First-principles data

formula; space group; functional; volume [Å³/atom]; lab value
LaC3OI; P-3m1; r2SCAN+rVV10; 18.7; -
Cs2HgSiTe4; I-42m; r2SCAN+rVV10; 37.5; -
LiLaSb2; P4/nmm; DFT-PBE; 26.8; -
Mg2In2Se5; C2; DFT-r2SCAN; 28.5; -
K4PtSe5; Pmm2; r2SCAN+rVV10; 27.4; -
Ca5Pd3Sb2; R-3m; r2SCAN+rVV10; 23.7; -
KI; P63/mmc; DFT-PBE; 46.4; KI (Fm-3m): volume = 44.09 Å³/atom (diffraction)
Li4AlTaN4; P2/m; DFT-HSE06; 8.8; -
Cs2BaCaSb2; P-4m2; r2SCAN+rVV10; 47.3; -
CH4O2Se; P-1; revPBE+D3; 10.4; -
Au2WSe4; I-42m; r2SCAN+rVV10; 25.9; -
K2AgRhF6; Cc; DFT-r2SCAN; 15.8; -
Li3RhIn2; P-3m1; DFT-r2SCAN; 16.6; -
Rb2CoO3; Cmcm; DFT-PBE; 20.6; -
Cr3IrO8; Cmmm; DFT-r2SCAN; 9.8; -
RbCuF4; Immm; DFT-r2SCAN; 16.5; -